Calculated properties

formula  symmetry  expt.  method  bulk elastic modulus [GPa]
Cs2LiIr(CN)6  Fm-3m, No. 225  -  r²SCAN  28
orthorhombic germanium disulfide  Fdd2, No. 43  GeS2 (amorphous): bulk modulus 13.5 GPa  r2SCAN+rVV10  23
Y2RuZn3  R-3m  -  r²SCAN  101
TaPd5  Cmmm  -  r²SCAN  201
Co3Sn7  Im-3m  -  r²SCAN  104
Y2OS  P4/nmm  -  r²SCAN  86
tungsten iron carbide (W3Fe3C)  Fd-3m, No. 227  -  r²SCAN  254
V-Fe-Ni compound V4FeNi5  P4/mmm, No. 123  -  r²SCAN  217
Hf-Pd-In compound Hf3Pd12In  P4/mmm, No. 123  -  r²SCAN  184
NiAl2TeO6  C2/c, No. 15  -  r2SCAN+U  121
Y4GeSi3  Pmm2, No. 25  -  r²SCAN  91
MgPdAl3  Pnma  -  r²SCAN  86
CrB-type tungsten monoboride  -  WB (I41/amd): bulk modulus 381 GPa (powder, radial X-ray diffraction in a diamond anvil cell to 36 GPa)  r²SCAN  361
ZrRhPt  P63/mmc  -  r²SCAN  210
Y-Mg-Al compound Y3MgAl8  R3m, No. 160  -  r²SCAN  81
Sc-Hf-In compound Sc9HfIn2  P4/mmm, No. 123  -  r²SCAN  65